* LuBiO$_4$ (space group No. 166): PBE energy of formation -1.87 eV per atom
* IrTeI (space group No. 216): HSE06 computed least direct gap 1.71 eV
* Sr$_2$CrVN$_5$ (space group No. 9): r2SCAN net moment 0.00 μB per atom
* Sr$_2$ScNbO$_6$ (space group No. 225): r2SCAN volume 13.2 Å³ per atom
* Ca$_2$VO$_4$ (space group No. 64), no spin: r2SCAN computed band gap 0.00 eV
* Li$_3$NbO$_4$ (space group No. 194): LDA volume 9.9 Å³ per atom [expt.: Li3NbO4 (C2/m): volume 9.39 Å³/atom (20 K, diffraction)]
* Li$_2$SiS$_3$ (space group No. 36): r2SCAN+rVV10 density 1.98 g/cm³, cohesive energy 4.09 eV/atom [expt.: density 1.97 g/cm³ (equilibrium orthorhombic, calculated from lattice parameters)]
* CoO(OH) (space group No. 31), no spin: r2SCAN+U bulk modulus 228 GPa
* YB$_4$ (space group No. 127): r2SCAN shear modulus 149 GPa, Young's modulus 351 GPa [expt.: Young's modulus 350 GPa]
* LaCu2 (space group P6/mmm): r2SCAN density 7.13 g/cm³, energy above competing phases -45 meV/atom, cohesive energy 4.10 eV/atom, states at Fermi level 0.58 per eV per atom
* Cu$_2$CdSe$_6$ (space group No. 1), no spin: r2SCAN density 6.23 g/cm³, cohesive energy 2.89 eV/atom, states at Fermi level 0.41 per eV per atom
* Cs$_3$LaBr$_6$ (space group No. 15): r2SCAN+rVV10 volume 41.1 Å³ per atom